First-principles data

Mo2O2ICl7 (P1) (+0.75% biaxial strain in the (100) plane) was studied in r2SCAN+rVV10, where its volume per atom equals 24.4 Å³/atom.
GeTe2 (P21/c, no. 14) (keeping the SiTe2 lattice) was studied in r2SCAN+D3(BJ), where its mean nearest-neighbour distance equals 2.591 Å and its ⟨dNN⟩ (Ge site, 4-fold coordination) equals 2.598 Å.
Zr8V (I4/mmm, no. 139) was studied in HSE (remark: not the ground state; doubtful), where its ΔHf equals 0.21 eV per atom.
ordered Ga0.5In0.5P0.5As0.5 (I-4m2, no. 119) was studied in evGW@r2SCAN, where its theoretical energy band gap equals 1.10 eV.
Within r2SCAN+rVV10, Ge2BiSc3Te8 (Pm) is found to have a minimum distance from Te to its nearest neighbors of 2.795 Å and a largest Te–ligand distance in the first coordination shell of 3.362 Å.
C20H17N3O3 (P1) (at 0.5 GPa) was studied in rVV10, where its length of lattice vector a equals 5.370 Å, its lattice parameter b equals 8.840 Å, its lattice parameter c equals 9.232 Å, its mass density equals 1.456 g/cm^3, its mean nearest-neighbour distance equals 1.146 Å and its minimum distance from C to its nearest neighbors equals 1.087 Å. Experiment gives C20H17N3O3 (P1) a = 5.707, b = 8.886, c = 9.503 Å (single crystal, 293 K, single-crystal X-ray diffraction, on the paper's own axes).
Within r²SCAN, Na5NpO6 (C2/m) (+0.75% biaxial strain in the (100) plane) is found to have a volume per atom of 13.0 Å³/atom. In experiments on unstrained Na5NpO6 (C2/m), the volume is 13.07 Å³/atom (298 K, diffraction).
Within DFT-LDA, AgAlSiTe4 (I-4, no. 82) is found to have an electron band mass of 0.49 m0.
Fe13Ni (Amm2, no. 38) ((100)-plane biaxial strain: +1.5%) was studied in r²SCAN (remark: doubtful: it relaxed to a cell whose proportions differ from the given one's by over 8%), where its DOS within ~0.4 eV of EF equals 0.773 states/eV per atom, its spin polarization around the Fermi energy equals -65.69 %, its maximum local spin moment equals 2.949 μB, its strain energy per atom equals 6.211 meV/atom and its mean in-plane stress (negative in compression) equals 5.377 GPa.
MgHg5Se2Te4 (P3m1) was studied in GGA-PBEsol (remark: without LO-TO splitting), where its highest phonon wavenumber at q = 0 (without LO–TO splitting) equals 260 cm⁻¹.
Within r²SCAN, Li2MgSnS4 (I-4, no. 82) is found to have a volume per atom of 22.2 Å³/atom.
Within HSE, SiO2 (Pnma, no. 62) is found to have a theoretical lowest direct band-gap energy E_dir of 7.537 eV. Experiment gives SiO2 (P42/mnm) an optical gap of 8.75 eV (single crystal, 290 K, optical absorption threshold).
Within TM, Heusler MnCo2Ge is found to have a net magnetization of 1.25 μB/atom. As measured, it has a saturation moment per atom of 1.28 μB (L21, spontaneous magnetisation at 4.2 or 5 K).
InSbO4 (Cmmm, no. 65) was studied in GGA-PBEsol, where its Voigt–Reuss–Hill shear modulus equals 75.48 GPa, its Young's modulus E in the Hill approximation equals 198.0 GPa, its ν_VRH equals 0.312, its polycrystalline P-wave velocity equals 6.420 km s⁻¹, its vt (polycrystal) equals 3.357 km s⁻¹ and its θD^el equals 482.8 K.
Hf7NbC2N2 (Pmm2, no. 25) was studied in HSE, where its DOS within ~0.4 eV of EF equals 0.325 states/eV per atom.
Within HSE06+BSE, Cs2UO2Br4 (C2/m) (remark: doubtful) is found to have a ground-state direct-exciton binding energy of 1.917 eV and an optical gap (lowest bright exciton) of 2.150 eV.
NbCoPtAl (F-43m, no. 216) was studied in PBEsol+DMFT, where its largest local d moment surviving at long times in the paramagnet equals 1.104 μB, its highest instantaneous on-site magnetic moment of the d electrons equals 1.717 μB and its ratio of the quasiparticle effective mass to the band mass equals 2.576.
Nb3WTi2C6 (P-3m1, no. 164) was studied in MS1 (remark: doubtful: it includes the strain energy of another functional's geometry), where its ΔHf equals -0.52 eV per atom.
Within BEEF-vdW, Co2Ni3Pd3 (P2/m, no. 10) is found to have a net magnetization of 0.81 μB/atom.
Within DD-PBE0, Sr2TeCl2 (R-3m, no. 166) is found to have a theoretical lowest direct band-gap energy E_dir of 4.667 eV.
Within r2SCAN+rVV10, TiMoReS6 (P3m1, no. 156) (at 1 gigapascals) is found to have a net magnetization of 0.08 μB/atom.
ordered Mg0.125Cd0.875S0.625Se0.375 (P3m1, no. 156) was studied in GGA-PBEsol, where its electron band mass equals 0.10 m0.
Within r²SCAN, Y5O7 (C2/m) (+3% uniaxial strain along [010]) is found to have a volume per atom of 13.9 Å³/atom.
Within PBE0, BeCuGaSe3 (Cc, no. 9) ((001)-plane biaxial strain: +1%) is found to have a theoretical energy band gap of 2.68 eV.
Within GGA-PBEsol, HfCr6P4 (P-6m2, no. 187) is found to have an elastic constant C33 of 312.0 GPa, an elastic constant C44 of 135.2 GPa, a ν_VRH of 0.315, a polycrystalline P-wave velocity of 6.976 km s⁻¹, a vt (polycrystal) of 3.623 km s⁻¹ and a θD^el of 525.9 K.
Ag2UF6 (P-62m) was studied in r²SCAN, where its net magnetization equals 0.22 μB/atom.
Within GGA-PBEsol, Li4YSc3Te8 (C2/m, no. 12) (remark: without LO-TO splitting) is found to have a highest phonon wavenumber at q = 0 (without LO–TO splitting) of 321 cm⁻¹.
W5Ta4Co (P4/mmm, no. 123) was studied in GGA-PBEsol, where its mass density equals 17.80 g/cm^3, its mean nearest-neighbour distance equals 2.724 Å, its length of lattice vector a equals 3.192 Å, its lattice parameter c equals 15.58 Å and its average distance from the W site to the atoms in its nearest-neighbour shell equals 2.742 Å.
SiS2 (C2221, no. 20) was studied in AM05, where its electron band mass equals 0.95 m0.
Within r²SCAN, RhCo3Ni2Ga6 (I4/mmm) is found to have a DOS within ~0.4 eV of EF of 0.342 states/eV per atom, a spin polarization around the Fermi energy of 10.56 % and a maximum local spin moment of 1.162 μB.
Within GGA-PBEsol, Au7Li (I4/mmm, no. 139) is found to have a volume per atom of 16.5 Å³/atom.
Within HSE, H2V2O5 (C2/m, no. 12) ((001)-plane biaxial strain: +2.4%) is found to have a net magnetization of 0.22 μB/atom.